Computed values

Sn4S7Se (R3m) was studied in MACE-MPA-0 (machine-learned potential), where its lowest Γ-point phonon frequency excluding acoustic modes (imaginary reported as negative) equals 56.20 cm^-1.
AgTaO3 (R-3c) (+1.5% uniaxial strain along [0001], other dimensions held) was studied in revTPSS, where its CBM effective mass equals 0.45 mₑ.
Within PBE, HfNb (P21/m) (on the lattice of TaNb) is found to have a density of states within about 0.2 eV of the Fermi energy of 1.347 states/eV per atom and an avg. Fermi velocity vF of 3.234 10⁵ m/s.
Within PBE, LaGaO3 (#140) (P = 9 GPa) is found to have a unit-cell parameter a of 5.430 angstrom, a cell length c of 7.830 angstrom, a ρ of 7.383 g/cc, a mean nearest-neighbor separation of 2.062 angstrom and an average La-site bond length (4 nearest neighbors) of 2.465 angstrom. Measurements on LaGaO3 (perovskite, Pnma) at ambient pressure find a density of 7.208 g/cm³ (from unit-cell volume).
Within PBE, CoCu2 (#164) is found to have a lowest Γ-point phonon frequency excluding acoustic modes (imaginary reported as negative) of 96.79 cm^-1.
Within PET-OMat-S (machine-learned potential), Hf4Al2CN (P-3m1) is found to have a bulk modulus B of 142 GPa.
Ti2HfCN2 (#156) was studied in PBE+SOC, where its density of states within about 0.4 eV of the Fermi energy equals 0.342 states/eV per atom.
Within revPBE+D3(BJ), AlB3N4 (#44) is found to have a CBM effective mass of 0.67 mₑ.
Within PW91, HfWN2 (#12) is found to have a density of states within about 0.4 eV of the Fermi energy of 0.324 states/eV per atom.
rocksalt PbTe (#225) was studied in B3LYP, where its calculated band-gap energy equals 1.75 eV. Experimentally, it has a band gap of 0.31 eV (direct).
Within revTPSS, ZrCd2 (I4/mmm) (-3% biaxial strain in the (001) plane) is found to have a density of states within about 0.2 eV of the Fermi energy of 0.653 states/eV per atom and an avg. Fermi velocity vF of 5.679 10⁵ m/s.
CdSb (#186) was studied in PBEsol (remark: doubtful: it includes the strain energy of another functional's geometry), where its ΔEf equals 0.22 eV atom⁻¹. When CdSb (Pbca) is measured, the formation enthalpy is -14.4 kJ/mol, or -0.0746 eV/atom (298 K).
Within PBEsol, TaNbRu2 (P4/mmm) is found to have a unit-cell parameter a of 3.020 angstrom, a cell length c of 6.828 angstrom, a ρ of 12.69 g/cc, a mean nearest-neighbor separation of 2.698 angstrom, a distance from niobium to the closest atom in its first coordination shell of 2.811 angstrom and a first-shell Nb bond distance (max.) of 3.020 angstrom.
Within r²SCAN+D3(BJ), Si4C3Ge (#38) (uniaxial strain ε = +1% along [001]) is found to have a density of states within about 0.2 eV of the Fermi energy of 0.094 states/eV per atom.
Fe (#225) (ferromagnetic (001) planes stacked antiferromagnetically) was studied in PBE, where its mean atomic volume equals 10.8 Å3/atom. Experiment gives Fe (Fm-3m) a volume of 11.58 Å³/atom (diffraction).
A sheet of Mo2SSe3 (-3% uniaxial strain along a shortest lattice vector) was studied in PBEsol, where its unit-cell parameter a equals 3.137 angstrom, its unit-cell edge length b equals 5.632 angstrom, its mean nearest-neighbor separation equals 2.443 angstrom, its out-of-plane distance between the outermost atoms equals 3.405 angstrom, its distance from sulfur to the closest atom in its first coordination shell equals 2.379 angstrom and its first-shell S bond distance (max.) equals 2.396 angstrom.
In5GaAl2As6Sb2 (#6) was studied in WC (remark: doubtful: it includes the strain energy of another functional's geometry), where its ΔEf equals -0.19 eV atom⁻¹.
Hf5Pt3Si8 (#6) (cell parameters taken from Ti5Pt3Si8) was studied in r2SCAN, where its density of states within about 0.4 eV of the Fermi energy equals 0.341 states/eV per atom.
Within GW (G0W0 from PBE), orthorhombic BaTiO3 is found to have a calculated band-gap energy of 3.55 eV. In the lab, BaTiO3 (tetragonal, P4mm) shows a band gap of 3.2 eV.
MnNi2Si (Fm-3m) was studied in PBE, where its mean atomic volume equals 11.5 Å3/atom.
Within r²SCAN+rVV10, CoPd2NiGe4 (#6) (-1.5% biaxial strain parallel to (001)) is found to have a density of states within about 0.2 eV of the Fermi energy of 0.305 states/eV per atom.
Within optB88-vdW, Li2SrSnS4 (#121) is found to have a mean atomic volume of 22.5 Å3/atom. Experiment gives it a volume of 21.94 Å³/atom (296 K, diffraction).
NiCuAl (#107) was studied in PET-OMat-S (machine-learned potential), where its lowest Γ-point phonon frequency excluding acoustic modes (imaginary reported as negative) equals 194.4 cm^-1.
Within PET-MAD-S 1.6+D3(BJ) (machine-learned potential), a two-dimensional crystal of GaTe (+3% in-plane uniaxial strain perpendicular to the shortest lattice vector, other dimensions fixed) (remark: without LO-TO splitting) is found to have a highest Γ-point phonon frequency of 288 cm^-1.
Within SevenNet-0 (machine-learned potential), TiTa (Cmmm) (+3% biaxial strain in the (001) plane) (remark: without LO-TO splitting) is found to have a highest Γ-point phonon frequency of 145 cm^-1.
MnCuF4 (#65) was studied in PBEsol, where its ρ equals 4.553 g/cc, its mean nearest-neighbor separation equals 1.979 angstrom, its unit-cell parameter a equals 6.630 angstrom, its unit-cell edge length b equals 6.684 angstrom, its cell length c equals 3.201 angstrom and its average Cu-site bond length (6 nearest neighbors) equals 2.081 angstrom.
Within rev-vdW-DF2, SnGeSSe (P21/m) is found to have a distance from germanium to the closest atom in its first coordination shell of 2.453 angstrom and a first-shell Ge bond distance (max.) of 2.644 angstrom.
Si2GeSn (#156) was studied in PET-OMAD-S (machine-learned potential), where its lowest Γ-point phonon frequency excluding acoustic modes (imaginary reported as negative) equals 58.28 cm^-1.
Y2MnCoO6 (#187) (+1% biaxial strain parallel to (11-20)) was studied in r2SCAN (remark: not the ground state), where its density of states within about 0.2 eV of the Fermi energy equals 0.313 states/eV per atom, its spin polarisation in the vicinity of the Fermi level equals -68.32 % and its highest spin moment of any atom equals 3.164 μ_B.
GaAl5P3As3 (#156) was studied in PET-OMat-S (machine-learned potential), where its mean atomic volume equals 22.2 Å3/atom.
CsBaBr3 (#62) was studied in PBEsol (remark: without LO-TO splitting), where its highest Γ-point phonon frequency equals 147 cm^-1.
cubic LaAlO3 (Pm-3m) (-3% uniaxial strain along [110]) was studied in WC, where its CBM effective mass equals 0.53 mₑ.